DFT results

Ga4ZnAs4S [R3m], (11-20) facet, film 6.0 angstroms in thickness / PBEsol / ionization potential (IP): 5.13 eV
AlNaP2Se6, As at the P position in a sheet, dopant: As, 25% / r2SCAN / ionization potential (IP): 6.44 eV
AgBO2 [C2/c], (001) facet, film 5.7 angstroms in thickness / r2SCAN / ionization potential (IP): 6.58 eV
CuFrO2 [Cmcm], (100) facet, film 13.7 angstroms in thickness / r2SCAN+D4 / ionization potential (IP): 3.69 eV
black orthorhombic PbCsI3, (010) facet, film 9.5 angstroms in thickness / PBEsol / ionization potential (IP): 5.67 eV [experimental value: PbCsI3 (orthorhombic perovskite, Pnma): ionisation energy 6.25 eV (film, UPS with fitted band onset)]
Al3RhS6 [R-3], (11-20) facet, film 9.0 angstroms in thickness / PBEsol / ionization potential (IP): 6.25 eV
GaInBP3 [Cm], (010) facet, film 7.3 angstroms in thickness / LDA / ionization potential (IP): 5.41 eV
Zr2N2O [I4/mmm], (101) surface, 11.3 Å film / HISS / ionization potential (IP): 5.88 eV
Na2KSb, (110) surface slab, t ≈ 8 Å, outermost Na atoms replaced with Li / r2SCAN / ionization potential (IP): 3.50 eV
Ag2S3 [Fdd2], (100) facet, film 9.0 angstroms in thickness / WC / ionization potential (IP): 5.51 eV
Li2TlCl3 [Immm], (010) surface, 12.8 Å film / LDA / ionization potential (IP): 6.65 eV
PH4I [P4/nmm], 2D sheet, 2-layer-thick film / vdW-DF-C09 / ionization potential (IP): 6.57 eV